First-principles data

When Mn substituting for Mo in Nb3Mo (Fm-3m) (1 in 8) is calculated with optB88-vdW, the average DOS within approximately ±0.4 eV of the Fermi level is 1.065 states/eV per atom. When substitutional Al on the B site (Al_B) in AlB2-type niobium diboride (P6/mmm) (6.25% Al) is calculated with r2SCAN, the average DOS within approximately ±0.4 eV of the Fermi level is 0.314 states/eV per atom. When Cu substituting for Ag in Au5Ag (P4/mmm) (1 in 4) is calculated with HISS, the average DOS within approximately ±0.4 eV of the Fermi level is 0.224 states/eV per atom. We ran TASK on Heusler Co2FeSi and found that its average DOS within approximately ±0.4 eV of the Fermi level is 0.227 states/eV per atom, its spin polarization near EF is 15.11 % and its largest single-site spin moment (m_max) is 3.171 Bohr magnetons. Experimentally, it has an ordered moment of 2.6 μB (L2_1 full Heusler, for Fe, 300 K, XMCD at L2). When substitutional Co on the Cu site (Co_Cu) in orthorhombic Al8 Cu1 Pt1 Rh2 (C222) (1 in 4) is calculated with r2SCAN (remark: doubtful: the cells may differ in a second way, such as a distortion that only some of them made, so their differences needn't come from the stated change), the average DOS within approximately ±0.4 eV of the Fermi level is 0.344 states/eV per atom. When Pd substituting for Ni in Co6PtNi2Al3 (P-1) (1 in 4) is calculated with PBEsol, the average DOS within approximately ±0.4 eV of the Fermi level is 1.115 states/eV per atom, the spin polarization near EF is -54.04 %, the net magnetic moment of the simulation cell (spin only) is 16.62 Bohr magnetons and the largest single-site spin moment (m_max) is 1.353 Bohr magnetons. We ran r2SCAN+rVV10 on substitutional Ag on the Pd site (Ag_Pd) in hexagonal Al3 Ba1 Pd2 (P6/mmm) (1 in 12) and found that its average DOS within approximately ±0.4 eV of the Fermi level is 0.567 states/eV per atom. We ran PBEsol on monoclinic Hg2 Pb4 Sn1 Te8 Zn1 (C2/m) and found that its average DOS within approximately ±0.4 eV of the Fermi level is 0.314 states/eV per atom.